GGA-PBEsol gives FeB4 [Pnnm] an electronic density of states near the Fermi level (within about 0.4 eV) of 0.357 states/eV per atom.

PET-MAD-S 1.6 (machine-learned potential) predicts that ruthenium dioxide (RuO₂) [P4₂/mnm] (-1% [001] uniaxial strain) has a softest optical mode frequency at q = 0 (negative if unstable) of 165.6 1/cm.

As measured, unstrained GaAs (F-43m) has a highest zone-centre phonon of 268.2 cm⁻¹ (far-infrared ellipsometry). Tersoff (force field) gives ZB gallium arsenide (shear strain of +4.5% between the [110] and [001] directions) (remark: without LO-TO splitting) a top zone-centre optical mode of 350 1/cm.

PET-OMat-S+D3(BJ) (machine-learned potential) gives Pd3 Rb2 Se4 [Fddd] a cell volume per atom of 26 Å3/atom.

DFT-LDA predicts that Cr4OS3Br4 [Pmm2] has a formation energy per atom of -1.0 eV/atom.

LAK gives La1 O6 Ru1 Sr2 [R3̄] an electron effective mass of 0.98 mₑ.

PBEsol+SOC gives Al1 As3 B2 [P3̄m1] (under an applied pressure of 4.5 GPa) a theoretical band gap of 0.0 eV.

GGA-PBEsol gives Al1 As1 Ga1 Sb1 [R3m] (ε_biax = +3% in the (0001) plane) a unit-cell parameter a of 4.296 Å, a cell length c of 20.19 Å, a ρ_calc of 4.529 g/cc, a mean nearest-neighbour distance of 2.537 Å, a minimum first-shell distance around Al of 2.575 Å and a distance from Al to its farthest first-shell neighbor of 2.671 Å.

GGA-PBEsol predicts that Hf1 S4 Zr1 [P4/mmm] has a theoretical band gap of 0.0 eV.

DFT-LDA predicts that MgZn3S4 [Pm-3m] (at 5 GPa) (remark: doubtful) has an electronic density of states near the Fermi level (within about 0.2 eV) of 0.106 states/eV per atom.

GGA-PBEsol predicts that TaW2SiGe5 [Cm] has an electronic density of states near the Fermi level (within about 0.2 eV) of 0.316 states/eV per atom.

PBE+D3 gives Al1 In1 O3 [R3c] (ε_biax = +1.5% in the (0001) plane) a mh* (harmonic average over directions) of 2.029 mₑ.